DFT results

When CdS (F-43m) is measured, the formation enthalpy is -148 kJ/mol (give or take 0.022, at 298 K, by oxide melt solution calorimetry).
Q: What does PBE give for hawleyite (cadmium sulfide)?
A: The formation energy per atom is -0.66 eV atom⁻¹.

Task: estimate the LDA result for Au3Ag2Cu7 (P-4m2) (remark: doubtful: it includes the strain energy of another functional's geometry).
Answer: formation energy per atom 0.00 eV atom⁻¹

Task: estimate the PBEsol result for Sn3Ge5 (P-43m).
Answer: formation energy per atom 0.03 eV atom⁻¹

Task: estimate the r2SCAN+D3(BJ) result for Hf2ZrSe3Te3 (P3m1).
Answer: formation energy per atom -1.28 eV atom⁻¹

Task: estimate the PET-OMAD-S (machine-learned potential) result for LuPtSn (P-62m).
Answer: formation energy per atom -1.08 eV atom⁻¹

In experiments on LuCl3 (C2/m), the formation enthalpy is -226 kcal/mol, or -2.45 eV/atom (298 K, critical evaluation of experiments).
Task: estimate the LDA result for lutetium chloride (C2/m) (remark: doubtful: it includes the strain energy of another functional's geometry).
Answer: formation energy per atom -2.42 eV atom⁻¹

Q: What does SevenNet-0 (machine-learned potential) give for TaNbP2 (Pmm2)?
A: The formation energy per atom is -0.92 eV atom⁻¹.

Q: What does PW91 give for Cd4S3Se (Cm) (remark: doubtful: it includes the strain energy of another functional's geometry)?
A: The formation energy per atom is -0.65 eV atom⁻¹.